HSE06 hybrid DFT run on potassium azide (R-3m, No. 166) finished: computed energy gap = 5.51 eV
HSE06 hybrid DFT run on LiTiTe2 (P-3m1, No. 164) finished: computed energy gap = 0.20 eV
r2SCAN meta-GGA run on NaCd3Sn (I4/mmm, No. 139) finished: computed energy gap = 0.00 eV
r2SCAN meta-GGA run on alpha-lithium iodate finished: computed energy gap = 4.27 eV; vs experimental value: band gap = 4.43 eV (experimental indirect gap at room temperature)
G0W0 with spin-orbit coupling run on AgSbP2Se6 (R3, No. 146) finished: computed energy gap = 2.00 eV
HSE06 hybrid DFT run on LuAuO2 (R-3m, No. 166) finished: computed energy gap = 3.47 eV
HSE06 hybrid DFT run on Zn2AlSbN4 (Pc, No. 7) finished: computed energy gap = 2.59 eV
HSE06 hybrid DFT run on double perovskite Sr2CrOsO6 (R-3, No. 148) finished: computed energy gap = 2.25 eV
HSE06 hybrid DFT run on KLiO (Cmce) finished: computed energy gap = 4.01 eV
HSE06 hybrid DFT run on Ba2Mn2SbAsF2 (P4/nmm, No. 129) finished: computed energy gap = 1.50 eV
G0W0 with spin-orbit coupling run on rubidium tetrafluorobromate(III) (I4/mcm, No. 140) finished: computed energy gap = 7.66 eV
HSE06 hybrid DFT run on Ac(HF2)3 (Pm-3, No. 200) finished: computed energy gap = 10.31 eV
GW (G0W0@r2SCAN) run on tripotassium vanadate (I-42m, No. 121) finished: computed energy gap = 6.68 eV
G0W0 with spin-orbit coupling run on Ca3In2P4 (Pnnm, No. 58) finished: computed energy gap = 1.68 eV
HSE06 hybrid DFT run on Sr3GeS4 (R3m) finished: computed energy gap = 1.93 eV
HSE06 hybrid DFT run on Ba2SbI (R-3m, No. 166) finished: computed energy gap = 1.53 eV
HSE06 hybrid DFT run on potassium peroxide (Immm, No. 71) finished: computed energy gap = 3.91 eV
HSE06 hybrid DFT run on Ga2Se5 (P21, No. 4) finished: computed energy gap = 2.10 eV
GW (G0W0@r2SCAN) run on Na4Cr2O8·3H2O (Fdd2, No. 43) finished: computed energy gap = 5.92 eV
HSE06 hybrid DFT run on Sr13Sn5Te18 (Cm, No. 8) finished: computed energy gap = 1.46 eV
HSE06 hybrid DFT run on niobium dioxyfluoride (Cc, No. 9) finished: computed energy gap = 4.00 eV; vs experimental value: NbO2F (alloy, Pm-3m): band gap = 3.2 eV
r2SCAN+rVV10 run on Sr2Cd2P2Te (R-3m, No. 166) finished: computed energy gap = 1.15 eV
HSE06 hybrid DFT run on ordered Mg0.5Hg0.5O (P63/mmc, No. 194) finished: computed energy gap = 3.28 eV
DD-r2SCANH with spin-orbit coupling run on low-temperature germanium(IV) sulfide (Fdd2, No. 43) finished: computed energy gap = 4.17 eV; vs experimental value: GeS2 (amorphous, glass): optical gap = 3.2 eV (approximate)
GW (G0W0@r2SCAN) run on RhPS (R3, No. 146) finished: computed energy gap = 2.16 eV
HSE06 hybrid DFT run on SrGeTeO6 (P312, No. 149) finished: computed energy gap = 5.13 eV
HSE06 hybrid DFT run on PbCl4 (C2/c) finished: computed energy gap = 2.94 eV
HSE06 hybrid DFT run on willemite-II Si3N4 (I-43d) finished: computed energy gap = 5.52 eV; vs experimental value: Si3N4 (amorphous): band gap = 5.0 eV (stoichiometric)
HSE06 hybrid DFT run on Tl2TeO3 (P21/c) finished: computed energy gap = 2.65 eV
GW (G0W0@r2SCAN) run on orthorhombic zinc germanium nitride finished: computed energy gap = 3.45 eV; vs experimental value: band gap = 3.4 eV (beta-NaFeO2-type orthorhombic, powder, UV-vis diffuse reflectance)
DD-RSH-CAM with spin-orbit coupling run on BaH2TeO2F4 (Pmn21) finished: computed energy gap = 8.54 eV; vs experimental value: optical gap = 5.9 eV
HSE06 hybrid DFT run on B1 rubidium hydride finished: computed energy gap = 3.91 eV; vs experimental value: band gap = 4.91 eV (powder, optical transmission)